DFT results

- HCdOF (Pmn21): HSE06 lattice constant a 3.481 Å, lattice constant b 5.547 Å, lattice constant c 4.860 Å, density 5.253 g/cm³, mean distance to the nearest neighbour 1.491 Å
- Y2TeO6 (I-42m, No. 121): PBEsol formation energy -2.33 eV/atom
- BaLaMn2S5 (P4/mmm, No. 123), -1.5% biaxial strain in the (001) plane: HSE06 largest spin moment on one atom 4.137 μB
- AlSn (P-6m2, No. 187): r2SCAN density 5.463 g/cm³, mean distance to the nearest neighbour 2.947 Å, lattice constant a 3.206 Å, lattice constant c 14.93 Å, mean distance from the Al site to its 12 nearest neighbours 3.041 Å
- TiAlO3 (Pnma, No. 62): BEEF-vdW magnetic moment 0.20 μB/atom
- C12H12N2S2 (P-1, No. 2), at 3 GPa: HSE06+D3 lattice constant a 6.396 Å, lattice constant b 6.910 Å, lattice constant c 6.959 Å, density 1.659 g/cm³, mean distance to the nearest neighbour 1.186 Å, mean distance from the S site to its first shell of neighbours 1.744 Å
- Li3PO4 (P-43m): PBEsol+D3(BJ) volume 9.6 Å³/atom [experiment: Li3PO4 (Pnma): volume 9.93 Å³/atom (diffraction)]
- MnTiBr6 (R-3, No. 148): HSE06 magnetic moment 0.62 μB/atom